DFT results

titanite-type CaSi2O5 in C2/c | HSE06 | magnetization M: 0.00 Bohr magnetons per atom
cubic Ba2CaIrO6 in Fm-3m | PBE | magnetization M: 0.00 Bohr magnetons per atom
cubic Co2Zn in Fd-3m | PBE | heat of formation: 0.14 eV atom⁻¹
hexagonal YSc5Ga3 in P6322 | PBE | D_calc: 4.50 g cm⁻³ | energy above the lowest-energy combination of other phases: 28 meV per atom | E_coh: 4.09 eV atom⁻¹ | total DOS at the Fermi energy: 1.30 per eV per atom
RuAsTe in P21/c | r²SCAN | D_calc: 8.43 g cm⁻³ | E_coh: 4.29 eV atom⁻¹; vs experiment: density = 8.58 g/cm³ (arsenopyrite type, 298 K, X-ray density)
monoclinic KSi2O4I in P21/m | r2SCAN+rVV10 | calculated direct band gap: 3.01 eV
rhombohedral CsY3As2S2 in R-3m | r²SCAN | magnetization M: 0.00 Bohr magnetons per atom
cubic ordered Ta0.75Nb0.25C in Pm-3m | r²SCAN | bulk modulus B_0: 334 GPa
tetragonal CaCoN in P42/mmc | PBE | volume: 14.9 A^3/atom
Sn5As2Te8 in P-3m1 | r2SCAN+rVV10 | heat of formation: -0.17 eV atom⁻¹
monoclinic Lu4Y2O9 in C2/m | HSE06 | calculated band gap: 5.53 eV
rhombohedral Eu2C6HS in R3m | r²SCAN | bulk modulus B_0: 103 GPa
monoclinic RbLuW2O8 in C2/c | r2SCANh | magnetization M: 0.00 Bohr magnetons per atom
orthorhombic DyPtGe in Pnma | PBE | heat of formation: -1.13 eV atom⁻¹
cubic ZrCoOsGa in F-43m | r²SCAN | volume: 14.8 A^3/atom
trigonal Fe4NiP in P-3m1, transition: Curie | r2SCAN linear response, Monte Carlo | T_C (linear response): 1307 K
AlSb in F-43m, gap: HSE06, wavelength: 589, thickness: 500 | r2SCAN+rVV10 with independent particles and HSE06's gap | polarization anisotropy of the absorption onset: 0.00 eV | α at λ = 589 nm: 0.00 per μm | photovoltaic efficiency limit for an absorber thickness of 500 nm: 10.1 % | high-frequency dielectric constant ε_∞ in the independent-particle approximation: 10.00; vs experiment: electronic permittivity = 10.24
Cs2Ca2BrCl5 in Amm2 | r2SCAN+rVV10 | D_calc: 3.25 g cm⁻³ | energy above the lowest-energy combination of other phases: 29 meV per atom | E_coh: 3.98 eV atom⁻¹
orthorhombic HBO2 in Pna21 | r²SCAN | D_calc: 2.69 g cm⁻³ | E_coh: 5.45 eV atom⁻¹; vs experiment: HBO2 (cubic, P-43n): density = 2.487 g/cm³ (single crystal)
monoclinic LuAgMg3S5 in Cm | HSEsol | magnetization M: 0.00 Bohr magnetons per atom
Bi2GaAlO6 in Cm | r2SCAN+rVV10 | volume: 12.3 A^3/atom
Pd5O2F6 in P-42m | r²SCAN | D_calc: 6.32 g cm⁻³ | energy above the lowest-energy combination of other phases: 111 meV per atom | E_coh: 3.47 eV atom⁻¹ | total DOS at the Fermi energy: 0.27 per eV per atom
B6Se in Pmna | diffusion Monte Carlo on cohesion (with LDA's fixed nodes) | cohesive energy E_coh from diffusion quantum Monte Carlo: 5.72 eV atom⁻¹
tetragonal Ba2SiP4 in I-42d | r²SCAN | D_calc: 3.88 g cm⁻³ | energy above the lowest-energy combination of other phases: -44 meV per atom | E_coh: 4.14 eV atom⁻¹